Calculated properties

dizirconium silicide in I4/mmm, No. 139; WC (remark: doubtful: it includes the strain energy of another functional's geometry); total-energy difference E − E_I4/mcm 81.71 meV/atom
Pt2NiAl3 in P-4m2, at 12 GPa; WC; density of electronic states g(E) within roughly 0.2 eV on either side of the Fermi level 0.475 states/eV per atom
SnTiF₆ in Fm3̄m, No. 225; HSE06+BSE; binding energy Eb of the lowest-energy direct exciton 1.204 eV
HgAg₄ in Immm, No. 71; SevenNet-l3i5 (machine-learned potential); volume per atom 19 Å3/atom
rhombohedral sulphur, under an applied pressure of 1.5 GPa; HSE06+D3; calculated smallest direct gap 3.230 eV
Ca₂Mg₂SiGe in Pmn2₁, No. 31; PBEsol; total-energy difference E − E(ordered Pmc21) 0.094 meV/atom
tin(II) sulfide in P2₁/m, No. 11, biaxial ε∥ = +2%, (001) plane; rev-vdW-DF2; volume per atom 25 Å3/atom; vs experiment: unstrained SnS (Pnma): volume = 24.54 Å³/atom (diffraction)
Mg₂HgZnTe₄ in R3m, No. 160; PET-OMat-S (machine-learned potential); lowest zone-center optical phonon frequency (negative if imaginary) 22.08 cm^-1
C₂H₆Cl₅SeTa in Cmc2₁, No. 36; HSE06+D3; volume per atom 18 Å3/atom
FeBi2O6 in Pnnm; SCAN+rVV10; density of electronic states g(E) within roughly 0.4 eV on either side of the Fermi level 0.283 states/eV per atom; degree of spin polarisation around EF -2.55 %; largest local spin magnetic moment μ_spin 2.072 μB
SnPt₂O₆ in C2/m, No. 12, [001]–[010] shear strain: +1.5%; r²SCAN+D3(BJ) (remark: doubtful); CBM effective mass 0.97 m₀
PtCoGa in C2/m, No. 12; r²SCAN; magnetic moment 0.5 μB per atom